Simulation summary

Q: What does PBE+D3 give for substitutional O on the N site (O_{N}) in willemite-II Si3N4 (site fraction 1/16) (remark: doubtful: it includes the strain energy of another functional's geometry)?
A: The substitution energy is 0.84 eV.

Task: estimate the DFT (PBE) result for the platinum tin selenide PtSnSe (No. 198).
Answer: a 6.362 Å, ρ 10.13 g cm⁻³, average nearest-neighbor distance 2.635 Å and shortest interatomic distance 2.619 Å

Task: estimate the DFT (PBE) result for the (100) surface of BiTaTe4 (Pmn21) (7.7 Å film).
Answer: EA 4.26 eV

Task: estimate the DFT (PBEsol) result for CsRbSb2O6 (Fm-3m).
Answer: ΔHf -1.45 eV atom⁻¹

Task: estimate the PBE+D3(BJ) result for Pb2Cs2I5Br (No. 139).
Answer: electron effective mass 0.17 m0

Q: What does SCAN give for substitutional Ge on the Al site (Ge_{Al}) in rhombohedral AlLaO3 (site fraction 1/8)?
A: The calculated widest gap in the density of states around EF is 4.315 eV and the calculated energy separation between the highest filled and lowest empty states is 0.000 eV.
When undoped AlLaO3 (perovskite, R-3c) is measured, the band gap is 5.6 eV.

Q: What does DFT-LDA give for a nanosheet of Ti2STe3?
A: The average nearest-neighbor distance is 2.579 Å, the vertical height h between the lowest and highest atoms is 3.666 Å, the a is 6.995 Å and the average distance from Te to its 3 nearest neighbors is 2.727 Å.

Task: estimate the DFT (PBEsol) result for substitutional Se on the As site (Se_{As}) in AlInAsSb (No. 160) (site fraction 1/7).
Answer: substitution energy 0.17 eV

Task: estimate the r2SCAN meta-GGA result for a nanosheet of Ga2TeS (remark: doubtful).
Answer: valence band maximum below the vacuum level 5.57 eV

Task: estimate the SCAN result for Hf4Tl2Sn (Cmmm).
Answer: electronic density of states near the Fermi level (within about 0.4 eV) 0.406 states/eV per atom

Q: What does DFT (PBEsol) give for ZrGeSi4N8 (P1) (remark: doubtful: it includes the strain energy of another functional's geometry)?
A: The ΔHf is -0.89 eV atom⁻¹.

Q: What does PET-OMAD-S (machine-learned potential) give for a nanosheet of Sb4Se5S (remark: doubtful: the cell and its end members may not have kept one structure)?
A: The ΔE_mix vs. isostructural 2D Sb2S3 and 2D Sb2Se3 is -1.039 meV per atom.

Task: estimate the DFT (PBE) result for the SnSeS (110) surface (No. 74) (8.1 Å thick film).
Answer: valence band maximum below the vacuum level 5.83 eV

Task: estimate the r2SCAN+D3(BJ)-ATM result for substitutional Zr on the Sc site (Zr_{Sc}) in half-Heusler PtScSb (site fraction 1/16).
Answer: substitution energy 1.34 eV

Q: What does DFT (PBEsol) give for Ga3In2As3Sb2 (No. 8)?
A: The a is 7.359 Å, the unit-cell parameter b is 4.249 Å and the cell parameter along the c axis is 17.62 Å.

Q: What does HSE06 hybrid DFT give for a nanosheet of tin oxide SnO?
A: The EA is 2.57 eV.

Task: estimate the DFT (PBEsol) result for AlAgSeS (No. 24).
Answer: electron effective mass 0.17 m0

Q: What does DFT (PBEsol) give for the (11-20) face of aluminum vanadium carbide AlVC2 (No. 160) (4.9 Å thick film)?
A: The valence band maximum below the vacuum level is 4.06 eV.

Task: estimate the DFT (PBEsol) result for Fe2Ni intermetallic (No. 12).
Answer: electronic density of states near the Fermi level (within about 0.2 eV) 0.959 states/eV per atom, spin polarization near the Fermi level -9.13 % and maximum site-projected spin moment 2.444 Bohr magnetons

Q: What does PET-MAD-S 1.6+D3(BJ) (machine-learned potential) give for the tungsten molybdenum germanide W2MoGe6 (No. 21)?
A: The ΔHf is 0.03 eV atom⁻¹.

Q: What does PBE+D3(BJ) give for a nanosheet of molybdenum selenide MoSe2 (No. 11) (1 layer thick)?
A: The ΔHf is -0.45 eV atom⁻¹.

Task: estimate the TPSS result for a neutral Nb-on-Ta antisite (Nb_{Ta}) in tantalum niobium nitride TaNb2N3 (No. 187) (supercell of 24 atoms).
Answer: electronic density of states near the Fermi level (within about 0.4 eV) 0.102 states/eV per atom

Task: estimate the DFT (PBEsol) result for the neutral S self-interstitial (S_{i}) in cubic CdS (No. 216) (supercell of 32 atoms).
Answer: greatest distance moved by any host atom 1.105 Å

Q: What does DFT (PBE) give for the zincblende GaP (110) surface (No. 216) (3.8 Å thick film)?
A: The calculated direct band gap is 2.207 eV.
Experiment gives bulk GaP (F-43m) a smallest direct gap of 2.9 eV (0 K).

Q: What does DFT (PBE) give for substitutional Ta on the Ru site (Ta_{Ru}) in VRuF6Cl2 (No. 225) (site fraction 1/4) (remark: doubtful)?
A: The spin polarization near the Fermi level is 27.65 % and the maximum site-projected spin moment is 1.897 Bohr magnetons.

Q: What does r2SCAN meta-GGA give for the (001) surface of Ta4InTe4Se4 (F-43m) (16.8 Å film)?
A: The work function φ is 4.83 eV.

Task: estimate the DFT (PBE) result for substitutional Sb on the Sn site (Sb_{Sn}) (next to 2 Si and 2 Sn) in Si4GeSn3 (No. 3) (site fraction 1/12).
Answer: a 5.923 Å, unit-cell parameter b 5.957 Å, cell parameter along the c axis 5.955 Å, ⟨dNN⟩ (dopant site, 4-fold coordination) 2.736 Å and change in average atomic volume 0.150 %

Q: What does DFT (PBE) give for the TaSiC2 (11-20) surface (No. 160) (8.0 Å thick film) (remark: doubtful: it includes the strain energy of another functional's geometry)?
A: The surface formation energy is 1.98 J/m^2.

Q: What does DFT (PBE) give for S (P3221) (remark: doubtful)?
A: The a is 5.087 Å.

Q: What does DFT (PBE) give for the (11-20) face of AlNb2 intermetallic (No. 194) (7.0 Å thick film)?
A: The electronic density of states near the Fermi level (within about 0.2 eV) is 0.925 states/eV per atom.

Q: What does SevenNet-0 (machine-learned potential) give for the calcium beryllium germanide CaBe2Ge2 (No. 129)?
A: The mean atomic volume is 16.1 Å^3/atom.
Experimentally, it has a volume of 16.03 Å³/atom (diffraction).

Q: What does DFT (PBEsol) give for the (11-20) face of CoPd intermetallic (No. 166) (7.9 Å thick film) (remark: doubtful)?
A: The spin polarization near the Fermi level is -77.07 %.